{"compound": "trigonal SrCd2As2", "space_group": "P-3m1", "method": "MACE-MPA-0 (machine-learned potential)", "average volume per atom [A^3/atom]": 26}
{"compound": "tetragonal ordered W0.5Mo0.5O3", "space_group": "P42_12", "method": "CHGNet 0.3.0 (machine-learned potential)", "remark": "doubtful", "average volume per atom [A^3/atom]": 15}
{"compound": "Y3Al2GaO9", "space_group": "P-3m1", "method": "GGA-PBE", "average volume per atom [A^3/atom]": 11}
{"compound": "orthorhombic Sr2HfTiO6", "space_group": "Amm2", "system": "-4.5% [010] uniaxial strain", "method": "GGA-PBEsol", "average volume per atom [A^3/atom]": 13}
{"compound": "trigonal ordered CdS0.5Te0.5", "space_group": "P3m1", "system": "+0.5% [11-20] uniaxial strain", "method": "PET-OMAD-S+D3(BJ) (machine-learned potential)", "average volume per atom [A^3/atom]": 28}
{"compound": "tetragonal Sr3HfSnO7", "space_group": "I4mm", "system": "+2.25% (001) biaxial strain", "method": "MACE-MPA-0 (machine-learned potential)", "average volume per atom [A^3/atom]": 15}
{"compound": "trigonal InGa3N3As", "space_group": "P3m1", "method": "r2SCAN+rVV10", "average volume per atom [A^3/atom]": 15}
{"compound": "rutile GeO2", "space_group": "P4_2/mnm", "system": "+0.8% [100] uniaxial strain", "method": "LDA", "average volume per atom [A^3/atom]": 9, "expt.": "unstrained GeO2 (P42/mnm): volume 9.20 Å³/atom (diffraction)"}
{"compound": "tetragonal ordered Sn0.5Ge0.5N", "space_group": "I-42d", "system": "at 8 gigapascals", "method": "GGA-PBE", "average volume per atom [A^3/atom]": 14}
{"compound": "B2 MgAg", "system": "-1.5% [110] uniaxial strain", "method": "PET-OMAD-S (machine-learned potential)", "average volume per atom [A^3/atom]": 18, "expt.": "unstrained MgAg (Pm-3m): volume 17.64 Å³/atom (diffraction)"}
{"compound": "fluorite CaF2", "system": "-1.5% [110] uniaxial strain", "method": "r²SCAN", "average volume per atom [A^3/atom]": 13, "expt.": "unstrained CaF2 (Fm-3m): volume 13.58 Å³/atom (diffraction)"}
{"compound": "orthorhombic TiSiO4", "space_group": "Cmmm", "system": "+1.5% (010) biaxial strain", "method": "GGA-PBE", "average volume per atom [A^3/atom]": 10}
{"compound": "CdZnTe2", "space_group": "P3m1", "system": "+0.8% biaxial strain in the (0001) plane", "method": "bond-order (force field)", "average volume per atom [A^3/atom]": 31}
{"compound": "triclinic Ga4AlAsPSb3", "space_group": "P1", "system": "P1 site ordering, fraction of unlike pairs = 60%", "method": "GGA-PBE", "average volume per atom [A^3/atom]": 27}
{"compound": "monoclinic In3GaAlP2As3", "space_group": "Cm", "method": "LDA", "average volume per atom [A^3/atom]": 24}
{"compound": "tetragonal ZrWN2", "space_group": "P4/mmm", "method": "PET-OMat-S (machine-learned potential)", "average volume per atom [A^3/atom]": 11}
{"compound": "chalcopyrite CuGaS2", "system": "+1.2% (100) biaxial strain", "method": "CHGNet 0.3.0 (machine-learned potential)", "average volume per atom [A^3/atom]": 19, "expt.": "unstrained CuGaS2 (I-42d): volume 18.75 Å³/atom (diffraction)"}
{"compound": "orthorhombic Pt3Cd3Ga2", "space_group": "Pmm2", "method": "PET-OMat-S (machine-learned potential)", "average volume per atom [A^3/atom]": 18}
{"compound": "YH3", "space_group": "Fm-3m", "system": "+2.4% biaxial strain in the (001) plane", "method": "PET-OMat-S (machine-learned potential)", "average volume per atom [A^3/atom]": 9, "expt.": "unstrained YH3 (P-3c1): volume 9.57 Å³/atom (diffraction)"}
{"compound": "orthorhombic Sr2BiTaO6", "space_group": "Amm2", "system": "+1% (010) biaxial strain", "method": "WC", "average volume per atom [A^3/atom]": 17}
{"compound": "cubic Ba2CaIrO6", "space_group": "Fm-3m", "system": "+2.4% [001] uniaxial strain", "method": "GGA-PBE", "remark": "not the ground state", "average volume per atom [A^3/atom]": 15, "expt.": "unstrained Ba2CaIrO6 (Fm-3m): volume 14.63 Å³/atom (298 K, diffraction)"}
{"compound": "alpha-Tl", "system": "at 1.5 gigapascals", "method": "r²SCAN", "average volume per atom [A^3/atom]": 29, "expt.": "Tl (P63/mmc) at ambient pressure: volume 28.57 Å³/atom (297 K, diffraction)"}
{"compound": "MgMnO2", "space_group": "Cm", "method": "PET-OMat-S (machine-learned potential)", "average volume per atom [A^3/atom]": 13}
{"compound": "monoclinic Cu2OSe", "space_group": "C2", "method": "LDA", "average volume per atom [A^3/atom]": 14}
{"compound": "trigonal Cd3Hg3S5Se", "space_group": "P3m1", "system": "-3% (0001) biaxial strain", "method": "GGA-PBEsol", "average volume per atom [A^3/atom]": 25}
{"compound": "zinc-blende GaSb", "space_group": "F-43m", "system": "at 4 gigapascals", "method": "PET-OMat-S+D3(BJ) (machine-learned potential)", "average volume per atom [A^3/atom]": 27}
{"compound": "cubic K2NaAsCl6", "space_group": "Fm-3m", "method": "r2SCAN+D3(BJ)", "average volume per atom [A^3/atom]": 27}
{"compound": "LaPtNiSi2", "space_group": "I4mm", "method": "GGA-PBEsol", "average volume per atom [A^3/atom]": 17}
{"compound": "rock-salt InSe", "method": "PBE+D3(BJ)", "average volume per atom [A^3/atom]": 25}
{"compound": "rhombohedral Co3Sn2S2", "space_group": "R-3m", "system": "FM state", "method": "LDA+U", "remark": "doubtful", "average volume per atom [A^3/atom]": 15, "expt.": "Co3Sn2S2 (R-3m): volume 15.54 Å³/atom (diffraction)"}
{"compound": "thortveitite-type Mg2As2O7", "method": "LAK", "average volume per atom [A^3/atom]": 12, "expt.": "volume 11.77 Å³/atom (diffraction)"}
{"compound": "rhombohedral ordered Si0.5Ge0.5", "space_group": "R-3m", "method": "MS2", "average volume per atom [A^3/atom]": 21}